Simulation summary

rock-salt CaSe [Fm-3m], (001) surface, 8.8 Å film by HSE06@PBE => electron affinity 1.90 eV [observed: CaSe (Fm-3m): electron affinity = 2.32 eV (temperature dependence of conductivity and thermionic emission)]
Al7P3As4 [C2], Zn substituting for Al (site 2 of 4), 1 in 14 by PET-OMat-S (machine-learned potential) => substitution energy 1.05 eV
2H-gallium phosphide(101̄0) surface, 6.7 Å film by PBE => surface energy 0.62 J/m2 [observed: GaP (F-43m): surface energy = 2.6 J/m² (single crystal, (100) face, indentation bend fracture)]
Ga₂Al₂SbAs₃ [C2], substitutional Cd impurity at the Al site (Cd_Al) (next to 4 As), 1 in 12 by MACE-MPA-0 (machine-learned potential) => substitution energy 0.56 eV
6H-zinc sulphide, substitutional As impurity at the S site (As_S) (site 2 of 3), 1 in 18 by PET-OMAD-S (machine-learned potential) => substitution energy 2.46 eV
cesium silver titanium telluride Cs₂Ag₂TiTe₄ [P4₂/mcm] by HSE06 => calculated band gap 1.60 eV
Na-Sn compound Na₃Sn, (100) film, about 10 Å thick, with La for the outermost Na by PBEsol => density of states within about 0.2 eV of the Fermi level 0.950 states/eV per atom
Sn₄Se₃S [Pm3̄m] by PET-MAD-S 1.6 (machine-learned potential) => highest zone-centre vibration of the computed cell 88.41 cm⁻¹
strontium silver arsenide SrAgAs [P6₃/mmc], neutral As on the Ag site (As_Ag), 24-atom cell by r2SCAN => mean outward shift of the defect site's first shell of neighbours 0.115 Å, largest shift of a host atom 0.115 Å
Hf₂TiSiO₈ [I4̄m2] by PBEsol => static dielectric constant 16.5
In₅P₂AsSb₂ [R3m] by MACE-MPA-0+D3(BJ) (machine-learned potential) => formation energy -0.08 eV/atom
NiCuAl2 [P4/mmm], (110) surface, 6.2 Å film by PBE => surface energy 1.27 J/m2
gallium(II) sulfide [R3̄m], neutral native S interstitial (Sᵢ), under +2.4% of biaxial strain in the (0001) plane, 52-atom cell, S-rich by PET-OMat-S+D3(BJ) (machine-learned potential) => formation energy 1.31 eV
Li₂Sb₂Se₃S [P1], neutral Li on the S site (Li_S), 32-atom cell, from the pure elements by MACE-MPA-0+D3(BJ) (machine-learned potential) => formation energy 0.89 eV
GaAl₇N₆P₂ [P1], neutral N monovacancy (V_N) (site 5 of 6), 32-atom cell by PBE => mean outward shift of the defect site's first shell of neighbours -0.057 Å, largest shift of a host atom 0.302 Å
calcium zinc copper oxide Ca₃ZnCu₂O₆ [P2/m], neutral O monovacancy (V_O) (site 4 of 4), 24-atom cell by PBE (remark: doubtful: the average over energy may be far from the value at the Fermi level itself, and can even change the other way) => density of states within about 0.4 eV of the Fermi level 0.116 states/eV per atom
Ga3Te2Se, neutral Ga-on-Te antisite (site 1 of 4) in a sheet, 36-atom cell, from the pure elements by PBEsol (remark: doubtful) => formation energy 2.13 eV
Fe-Co-Pt-Ni compound Fe₂Co₂PtNi [P4/mmm], (1 1 0) slab, 8.2 Å film by PBE => work function 4.82 eV
In2SeS, neutral S vacancy in a sheet, 36-atom cell by LDA => ionization potential 5.98 eV
hafnium tin chloride HfSnCl₈ [P2] by PBE+D3(BJ) => mean distance from Hf to its 6 nearest neighbours 2.481 Å, mean distance from Sn to its 6 nearest neighbours 2.496 Å
β-tridymite silica [P6₃/mmc] by PBEsol+D3(BJ) (remark: doubtful: it includes the strain energy of another functional's geometry) => formation energy -2.64 eV/atom [observed: SiO2 (P3221): formation enthalpy = -910.6 kJ/mol, or -3.146 eV/atom (298.15 K, CODATA key value)]
SnGeS₂Se₂, sheet by MS2 (remark: doubtful) => ionization potential 6.42 eV
w-boron nitride [P6₃mc], substitutional P impurity at the N site (P_N), 1 in 24 by MACE-MPA-0 (machine-learned potential) => substitution energy 8.35 eV
BaHfGe₂Cl [Cc] by PBEsol => lattice constant a 16.27 Å, lattice constant b 5.374 Å, lattice constant c 6.048 Å, β of the conventional cell 102.9 °